Computed values

DFT-PBE run on rhombohedral AsGa2N (space group No. 160) finished: density of states within about 0.2 eV of the Fermi level = 0.126 states/eV per atom
DFT-PBEsol run on rhombohedral F2O2SmY (space group No. 160) finished: lattice constant a = 3.822 Å, lattice constant c = 19.06 Å, density = 6.391 g/cm³, mean distance to the nearest neighbour = 2.314 Å
DFT (LDA) run on S3SeW2, 2D slab, -1.5% uniaxial strain along a shortest lattice vector (remark: doubtful) finished: mean electron effective mass = 0.55 electron masses
DFT-PBEsol run on monoclinic HfO4Zr (space group No. 11) finished: lattice constant a = 6.267 Å, lattice constant b = 3.571 Å, lattice constant c = 6.269 Å, density = 8.440 g/cm³, mean distance to the nearest neighbour = 2.065 Å, β of the conventional cell = 110.6 °
DFT-PBE run on hexagonal CTa (space group No. 194), started as NiAs type finished: volume = 11.8 Å³ per atom [experiment: CTa (Fm-3m): volume 11.04 Å³/atom (diffraction)]
AM05 run on tetragonal O4TaTi (space group No. 113), -2.25% biaxial strain in the (001) plane finished: net magnetic moment = 0.16 μB per atom
DFT-HSE06 run on rock-salt GaN finished: theoretical band gap = 1.89 eV [experiment: GaN (hexagonal, P63mc): band gap 3.5 eV (0 K)]
HSEsol run on Sr2ZrPbO6 (space group Amm2) finished: theoretical smallest direct gap = 2.667 eV
DFT-PBE run on orthorhombic FePd3 (space group No. 59) finished: density = 10.61 g/cm³, mean distance to the nearest neighbour = 2.726 Å, lattice constant a = 4.446 Å, lattice constant b = 5.528 Å, lattice constant c = 4.777 Å, shortest distance from Pd to another atom = 2.725 Å
DFT-r2SCAN run on TaVCN (space group Pmm2), -1.5% uniaxial strain along [100] finished: lattice constant a = 2.726 Å, lattice constant b = 2.916 Å, lattice constant c = 9.991 Å, density = 10.79 g/cm³, mean distance to the nearest neighbour = 2.137 Å, shortest distance from Ta to its first shell of neighbours = 2.181 Å
PBE+D4 run on fluorite-type F2Mg, at 16 GPa finished: theoretical band gap = 6.92 eV [experiment: F2Mg (P42/mnm) at ambient pressure: band gap 12.4 eV (reflectance)]
PET-OMat-S+D3(BJ) (machine-learned potential) run on tetragonal NbO5Ta (space group No. 107) finished: volume = 19.3 Å³ per atom
DFT-PBEsol run on HfPbSe2Te2, 2D slab (remark: doubtful) finished: work function = 5.27 eV
DFT-r2SCAN run on tetragonal HfO2PbS (space group No. 123), at 3 GPa finished: theoretical smallest direct gap = 1.788 eV
PET-OMat-S (machine-learned potential) run on orthorhombic Cu2NbZr (space group No. 38) finished: formation energy = 0.03 eV per atom
SCAN run on monoclinic Al6Ni5Pd (space group No. 12), -1.5% biaxial strain in the (010) plane finished: density of states within about 0.4 eV of the Fermi level = 0.397 states/eV per atom
PET-MAD-S 1.6 (machine-learned potential) run on orthorhombic As2Cu3I2Ta (space group No. 35), at 3 GPa finished: lowest optical phonon at the zone centre (negative if imaginary) = 52.37 cm⁻¹
DFT-PBE run on Cs2BrI (space group P4/mmm) (remark: doubtful) finished: hole mass (harmonic mean over directions) = 1.365 m_e
DFT-PBE run on monoclinic SSeTe2Zn4 (space group No. 6), at 1.5 GPa finished: lattice constant a = 5.795 Å, lattice constant b = 4.130 Å, lattice constant c = 8.281 Å, density = 5.260 g/cm³, mean distance to the nearest neighbour = 2.451 Å, mean distance from the Zn site to its 4 nearest neighbours = 2.530 Å
DFT-r2SCAN run on orthorhombic Nb3O8V (space group No. 65) (remark: not the ground state) finished: formation energy = -2.81 eV per atom
PBE0@PBE run on WSSe, sheet finished: theoretical band gap = 2.91 eV
vdW-DF-cx run on rock-salt SSn finished: volume = 24.5 Å³ per atom [experiment: volume 24.39 Å³/atom (diffraction)]
rev-vdW-DF2 run on trigonal Ge2SbTe5V (space group No. 156) finished: volume = 27.8 Å³ per atom
PET-MAD-S 1.6 (machine-learned potential) run on W2Hf3C5 (space group I-4m2) finished: shear modulus (Hill average) = 67.25 GPa, Young's modulus (Hill average) = 180.8 GPa, elastic constant C11 = 299.3 GPa, elastic constant C12 = 129.1 GPa, elastic constant C13 = 151.7 GPa, elastic constant C33 = 273.1 GPa
LAK run on Ti2GeSi3 (space group C222) finished: density of states within about 0.4 eV of the Fermi level = 0.336 states/eV per atom
PBE+D3 run on β-N4Si3, +1.5% biaxial strain in the (0001) plane finished: volume = 10.8 Å³ per atom [experiment: unstrained N4Si3 (P63/m): volume 10.40 Å³/atom (295 K, diffraction)]
MACE-MPA-0 (machine-learned potential) run on hexagonal SSc2Se2 (space group No. 187) finished: elastic constant C44 = 10.25 GPa, Poisson's ratio (Hill average) = 0.345, longitudinal speed of sound in a polycrystal = 4.733 km/s, transverse speed of sound in a polycrystal = 2.305 km/s, elastic Debye temperature = 262.1 K
optB86b-vdW run on cubic Co2P (space group No. 225), on the lattice of Ir2P (remark: doubtful) finished: density of states within about 0.2 eV of the Fermi level = 0.831 states/eV per atom
r2SCAN+D3(BJ) run on monoclinic HO2Sc (space group No. 11) finished: density = 3.619 g/cm³, mean distance to the nearest neighbour = 1.534 Å, lattice constant a = 4.107 Å, lattice constant b = 3.334 Å, lattice constant c = 5.547 Å, β of the conventional cell = 109.7 ° [experiment: HO2Sc (orthorhombic, Cmcm): density 3020 kg/m³]
DFT-PBE run on Al2PAs (space group P-4m2) finished: theoretical band gap = 1.24 eV
MACE-MPA-0 (machine-learned potential) run on Ta4RuAl11 (space group C222) finished: lowest optical phonon at the zone centre (negative if imaginary) = 58.11 cm⁻¹
PET-MAD-S 1.6 (machine-learned potential) run on CaF2-type NiSi2 (remark: without LO-TO splitting) finished: highest zone-center phonon frequency = 329 cm⁻¹